First-principles data

Formula  Space group  System  Theory  Remark  Energy of formation [eV/atom]  measured
ScTaO4 (scandium tantalate)  No. 65  -  WC  -  -3.2  -
FeAlNP  No. 156  -  DFT-PBE  not the ground state  0.0  -
TlIn3P4  No. 156  -  DFT-PBEsol  -  -0.1  -
CrWCN  No. 156  -  DFT-PBEsol  -  -0.4  -
SiGe5Sb8  Pm  -  rev-vdW-DF2  doubtful: it includes the strain energy of another functional's geometry  0.3  -
NaLiNb2O6  No. 146  -  DFT-PBE  doubtful: it includes the strain energy of another functional's geometry  -2.5  -
FeCoNi2  No. 216  -  DFT-PBEsol  -  0.0  -
Au2In3Sn  No. 166  ordered R-3m structure with 25% unlike-atom pairs  PET-OMAD-S (machine-learned potential)  -  -0.2  -
SnCu  R-3m  -  PET-OMAD-S (machine-learned potential)  -  0.1  -
Mn4Co4CN  P4/mmm  -  DFT-PBE  doubtful: it includes the strain energy of another functional's geometry  0.0  -
γ-silver sulfide iodide  -  -  vdW-DF2  -  -0.4  -
HgZnSSe  No. 160  -  optB88-vdW  -  -0.6  -
NaBiTe2  No. 141  -  DFT-PBEsol  -  -0.5  -
PtCoNi2Si4  No. 6  -  DFT-PBE  doubtful: it includes the strain energy of another functional's geometry  -0.5  -
CdHg3Te4  No. 8  -  DFT-PBE  doubtful: it includes the strain energy of another functional's geometry  -0.2  -
Ta2MoGeSi5  Cm  -  DFT-PBEsol  -  -0.5  -
MoZrN2  No. 187  -  DFT (LDA)  -  -1.3  -
CuSbSeTe  No. 156  -  DFT-PBE  -  0.0  -
WN (tungsten mononitride)  No. 186  -  DFT-PBE  doubtful: it includes the strain energy of another functional's geometry  -0.2  WN (phase not stated): formation enthalpy -24 kJ/mol, or -0.124 eV/atom
chalcopyrite MgSiN2  I-42d  -  PET-OMAD-S+D3(BJ) (machine-learned potential)  -  -1.4  -
Sr2GeTiO6  No. 164  -  r²SCAN+rVV10  doubtful: it includes the strain energy of another functional's geometry  -2.8  -
Ba3ZrTi2O9  No. 99  -  DFT-PBE  doubtful: it includes the strain energy of another functional's geometry  -3.1  -
NaAgTaNbO6  R3  -  DFT-PBE  doubtful: it includes the strain energy of another functional's geometry  -2.3  -
SiSe2  P6222  -  DFT (r2SCAN)  -  -0.2  SiSe2 (Ibam): formation enthalpy -0.61 eV/atom (298 K, thermochemical tables)